Sr2PdPtSb2 (Pc, monoclinic), at the lattice parameters of Sr2PdPtAs2
functional: r²SCAN
lowest zone-center optical phonon frequency (negative if imaginary): 45.10 cm-1

Ti3RuRh2 (P4/mmm, tetragonal)
functional: LDA
cell volume per atom: 14 A^3/atom

ZnSm2Y (P4mm, tetragonal), at the lattice parameters of MgSm2Y
functional: GGA-PBEsol
magnetization M: 3.4 μ_B/atom

alpha-AgGaO2 (R-3m, rhombohedral), at a pressure of 2.5 GPa
functional: r²SCAN
calculated energy band gap: 1.1 eV
observed: AgGaO2 (R-3m) at ambient pressure: optical gap 2.38 eV (optical onset)

MgNiCuZn (F-43m, cubic)
functional: r²SCAN
remark: without LO-TO splitting
highest phonon wavenumber at q = 0 (without LO–TO splitting): 315 cm-1

RbCaSbBr6 (P312, trigonal)
functional: HSE
cell volume per atom: 40 A^3/atom

Sc2Si4O11 (P-1, triclinic)
functional: evGW0@r²SCAN
calculated energy band gap: 7.8 eV

epsilon-TiO, biaxially strained by -0.8% in the (10-10) plane
functional: PET-MAD-S 1.6 (machine-learned potential)
total energy per atom referenced to zero strain: 1.981 meV per atom
average in-plane normal stress (+ tensile, − compressive): -3.851 GPa

AsS2 (C2/m, monoclinic), at the lattice parameters of SbS2
functional: LDA
lowest zone-center optical phonon frequency (negative if imaginary): -101.3 cm-1

Ga2Al2As3Sb (Fmm2, orthorhombic)
functional: GGA-PBEsol
remark: doubtful
mean electronic dielectric constant ε∞: 12.69
isotropically averaged refractive index n(λ → ∞): 3.562

Fe2Cu3 (I4/mmm, tetragonal)
functional: HSE
D(E) averaged from about 0.2 eV below to about 0.2 eV above EF: 0.366 states/eV per atom
spin polarisation near the Fermi level: -35.82 %
maximum local spin moment: 3.305 μ_B

CdHgZn2S4 (Cm)
functional: PBEsol+D3(BJ)
calculated energy band gap: 0.8 eV

Li2PdGa (F-43m, cubic)
functional: r²SCAN
D(E) averaged from about 0.2 eV below to about 0.2 eV above EF: 0.343 states/eV per atom
Fermi velocity averaged over the Fermi surface: 9.079 10⁵ m/s
directionally averaged bare plasma frequency: 7.587 eV
bulk resistivity × MFP, directional mean: 8.296 10⁻¹⁶ Ω m²

La2TaNbO8 (Cm, monoclinic)
functional: r²SCAN
maximum zone-centre phonon frequency ω_max of the modelled cell: 815.4 cm-1
mixing energy relative to LaTaO4 and LaNbO4 in the Cmc21 structure: 0.476 meV per atom

schiavinatoite (BNbO4)
functional: HSE
calculated minimum direct band gap: 4.302 eV

Ca2GaSi (Amm2, orthorhombic)
functional: r²SCAN-L
cell volume per atom: 25 A^3/atom